Computed values

r2SCAN+rVV10 run on Mg7Si4O14(OH)2 (C2) finished: cell volume per atom = 9.2 Å³/atom [measured: Mg7Si4O14(OH)2 (Pmma): volume = 9.28 Å³/atom (diffraction)]
optB88-vdW run on Co₃Lu (#166) finished: net magnetic moment μ = 0.89 μB/atom
MS2 run on cubic BaZrO3 (Pm-3m) finished: elastic tensor component C33 = 319 GPa, elastic tensor component C44 = 88.6 GPa, elastic tensor component C66 = 88.6 GPa
PET-OMat, Reuss's bound at 300 K, on a structure that the potential relaxed and DFT didn't run on PrFe4P12 (Im-3) finished: bulk elastic modulus = 143 GPa
PBE0 run on bismuth telluroiodide (#156) finished: cell volume per atom = 41.1 Å³/atom
RPBE run on RhGd (#221) finished: site-resolved spin magnetic moment of Gd = 6.97 Bohr magnetons, site-resolved spin magnetic moment of Rh = 0.10 Bohr magnetons
PBE0 run on tetragonal scheelite bismuth vanadate (#88) finished: formation energy from the elements = -1.97 eV per atom
vdW-DF-cx run on titanium aluminum carbide 312 (#194) (remark: the same as without the splitting, since it is a metal in vdW-DF-cx) finished: highest vibrational frequency at Γ including longitudinal-transverse optical splitting = 670 cm⁻¹
B3LYP run on rock-salt sodium fluoride (#225) finished: computed band gap = 8.65 eV [measured: band gap = 11.5 eV (approximate)]
revPBE+D3 run on EuMnO3 (Pnma) finished: cell volume per atom = 11.2 Å³/atom [measured: volume = 11.67 Å³/atom (diffraction)]
r2SCAN+D4 run on GaCl3 (C2/m) finished: computed min. direct gap = 4.79 eV
HLE17 run on iron pyroborate (#2), on the r2SCAN+U structure finished: computed min. direct gap = 1.33 eV [measured: band gap = 3.6 eV (absorption edge from diffuse reflectance)]
CAM-B3LYP run on rutile magnesium fluoride, on the r2SCAN structure finished: computed band gap = 12.76 eV [measured: band gap = 12.4 eV (reflectance)]
PBE0 run on Ti₂Na₂Sb₂O (#139) finished: site-resolved spin magnetic moment of Ti = 0.76 Bohr magnetons
revPBE+D3 run on Ir₃La (#166) finished: cell parameter a = 5.336 Å, c-axis lattice parameter = 26.364 Å [measured: a = 5.32, c = 26.34 Å (rhombohedral PuNi3 type, hexagonal setting, diffraction)]
BEEF-vdW run on TlAsS₂ (#14) finished: cell parameter a = 6.430 Å, length of lattice vector b = 11.822 Å, c-axis lattice parameter = 13.392 Å, lattice parameter β = 105.63 deg
PBE0 run on ilmenite iron(II) titanate finished: net magnetic moment μ = 0.80 μB/atom
hybrid DFT (HSE06) run on CoSb2O6 (P42/mnm) finished: Debye temperature = 585 K
revTPSS run on Cu₃MgO₆H₆Cl₂ (#164) finished: site-resolved spin magnetic moment of Cu = 0.67 Bohr magnetons
revTPSS run on rutile lead dioxide finished: formation energy from the elements = -0.82 eV per atom [measured: formation enthalpy = -277.4 kJ/mol (plattnerite, 298.15 K)]
vdW-DF-cx run on Sb2O5 (C2/c) finished: computed min. direct gap = 0.75 eV
optB88-vdW run on rock-salt MgS (Fm-3m) finished: cell parameter a = 5.217 Å [measured: a = 5.203 Å (rock salt, 300 K, X-ray diffraction)]
SCAN run on β-cesium sulfate finished: computed band gap = 6.05 eV
vdW-DF2 run on zinc-blende boron phosphide (#216) finished: aggregate shear modulus = 158 GPa, Young's modulus (isotropic average) = 349 GPa, polycrystalline Poisson's ratio ν = 0.105, elastic tensor component C11 = 326 GPa, elastic tensor component C12 = 57.8 GPa, elastic tensor component C13 = 57.8 GPa [measured: shear modulus = 157 GPa (polycrystal, derived from nanoindentation modulus and X-ray bulk modulus), Young's modulus = 324 GPa, Poisson's ratio = 0.19, C11 = 354 GPa (single crystal, picosecond interferometry at room temperature), C12 = 100 GPa (293 K)]
vdW-DF2 run on SnGeS₃ (#14) finished: formation energy from the elements = -0.45 eV per atom
r2SCAN+rVV10 run on lithium zinc nitride (#216) finished: crystal cohesive energy = 3.12 eV per atom
r2SCANh run on orthorhombic perovskite lanthanum indate, on the r2SCAN structure finished: computed band gap = 4.27 eV
DFT (r2SCAN) run on Sr2SnS3F2 (Pnma) finished: formation energy from the elements = -2.44 eV per atom
DFT (PBE) run on V₆BaO₁₁ (#194) finished: aggregate shear modulus = 90.5 GPa, Young's modulus (isotropic average) = 234 GPa, polycrystalline Poisson's ratio ν = 0.292, elastic tensor component C11 = 336 GPa, elastic tensor component C12 = 150 GPa, elastic tensor component C13 = 116 GPa
r2SCANh run on α-silver gallium oxide finished: computed band gap = 1.89 eV [measured: band gap = 2.4 eV (α)]
optB86b-vdW run on hcp scandium (#194) finished: cell volume per atom = 23.9 Å³/atom [measured: volume = 24.97 Å³/atom (diffraction)]
DFT (LDA) run on cubic Hf3N4 (I-43d) finished: cell parameter a = 6.596 Å [measured: a = 6.702 Å (powder)]